Computed values

Q: What does SevenNet-l3i5 (machine-learned potential) give for L12 Ni3Ge (Pm-3m)?
A: The isotropic shear modulus μ (Hill approximation) is 69.13 GPa, the Young's modulus E in the Hill approximation is 184.7 GPa, the second-order elastic constant C11 is 249.1 GPa, the second-order elastic constant C12 is 156.8 GPa, the second-order elastic constant C44 is 90.63 GPa and the ν_H is 0.336.
As measured, it has a C11 of 263 GPa (single crystal), a C12 of 143 GPa (L12) and a C44 of 103 GPa (L12).

Q: What does PBEsol+DMFT give for trigonal CuGeF6 (P-31c)?
A: The largest paramagnetic-state d-shell local moment at long times is 0.962 μ_B and the maximum short-time (τ = 0) d-shell moment is 0.982 μ_B.

Q: What does rigid-ion Morse (force field) give for BaSiO3 (R-3m)?
A: The isotropic shear modulus μ (Hill approximation) is 64.65 GPa, the Young's modulus E in the Hill approximation is 168.2 GPa, the second-order elastic constant C11 is 227.8 GPa, the second-order elastic constant C12 is 107.7 GPa, the second-order elastic constant C13 is 52.65 GPa and the second-order elastic constant C33 is 397.0 GPa.

Q: What does PET-OMat-S (machine-learned potential) give for BaNa4Y4 (I4/mmm)?
A: The enthalpy of formation is 0.30 eV per atom.

Task: estimate the SevenNet-l3i5+D3(BJ) (machine-learned potential) result for Li2Bi2O2SSe (P4mm).
Answer: isotropic shear modulus μ (Hill approximation) 30.14 GPa, Young's modulus E in the Hill approximation 79.51 GPa, second-order elastic constant C11 133.6 GPa, second-order elastic constant C12 60.94 GPa, second-order elastic constant C13 48.18 GPa and second-order elastic constant C33 92.53 GPa

Task: estimate the r2SCAN result for FePd4Ni4 (C2/m).
Answer: cell volume per atom 12.8 A^3/atom

Q: What does rMGGAC give for triclinic SeS (P1) ((001) biaxial strain, ε_∥ = +3%, ε_⊥ = 0)?
A: The m_e* is 1.06 m_e.

Task: estimate the PET-OMat-S (machine-learned potential) result for Ta2Pd4Au3 (C2/m).
Answer: cell volume per atom 16.3 A^3/atom

Q: What does mBEEF give for trigonal Cu2Ni3Co (P3m1)?
A: The total magnetic moment per atom is 0.62 Bohr magnetons per atom.

Q: What does MACE-MPA-0 (machine-learned potential) give for LaTaN2O (P21/c)?
A: The cell volume per atom is 13.5 A^3/atom.

Q: What does r2SCAN give for trigonal Mg2Li9GeO3 (P-3m1)?
A: The enthalpy of formation is -1.01 eV per atom.

Q: What does PET-MAD-S 1.6 (machine-learned potential) give for Hg5ZnS4TeSe (Pm)?
A: The lowest zone-centre optic mode frequency (negative when imaginary) is 19.91 1/cm.

Task: estimate the r2SCAN-L result for orthorhombic CuNiRhRu (Cmm2).
Answer: calculated E_gap 0.00 eV

Q: What does LDA give for CTe2 (Pbcn) (at 1.5 GPa)?
A: The direction-averaged hole mass m_h (harmonic mean) is 0.219 m_e.

Task: estimate the r2SCAN+D3(BJ) result for tetragonal Nb2Se (P4/nmm) (biaxial ε_∥ = +1%, (001) plane).
Answer: DOS near E_F (about ±0.2 eV) 0.573 states/eV per atom, strain energy 4.040 meV per atom and mean in-plane stress (negative in compression) 3.437 GPa

Task: estimate the MACE-MPA-0+D3(BJ) (machine-learned potential) result for monoclinic B2Al2P3Sb (Cm).
Answer: elastic Debye temperature θ_D 430.3 K